Co2Ir2Ru (space group #166), (0001) facet, slab thickness = 10.5 Å / DFT (PBEsol) / γ_surf: 2.2 J/m2
RbVO3 (space group Pbcm), (010) surface, 5.7 Å film / DFT (r2SCAN) / calculated direct gap E_g,dir: 3.375 eV [experimental value: bulk RbVO3 (Pbcm): band gap = 3.1 eV (powder, 295 K, diffuse reflectance)]
SnRu5Hf4 (space group #123) / DFT (r2SCAN) / cell volume per atom: 17 Å^3/atom
NbHf4S10 (space group #12), freestanding sheet, 1 monolayer / rVV10 / work function Φ: 5.6 eV
SrS2O6 (space group R3), sheet, 1 layer / HSE06+D3 / ionization energy: 9.1 eV
VNb4TaC3 (space group #156), O_C defect (next to 3 Nb and 3 V), 1 out of 12 / DFT (r2SCAN) / substitution energy E_sub: -2.3 eV
Pt3SSe3Te2 (space group #8), (010) facet, slab thickness = 7.8 Å / DFT (PBEsol) / average nearest-neighbor distance: 2.430 Å / separation of the film's two opposite outermost atomic planes: 6.439 Å / shortest interatomic distance: 2.253 Å
Al5CuMn4 (space group #123), (110) facet, slab thickness = 3.9 Å / DFT (PBEsol) / electronic density of states near the Fermi level (within about 0.2 eV): 0.790 states/eV per atom / spin polarization ratio near the Fermi energy: -3.63 % / maximum site-projected spin moment: 2.695 Bohr magnetons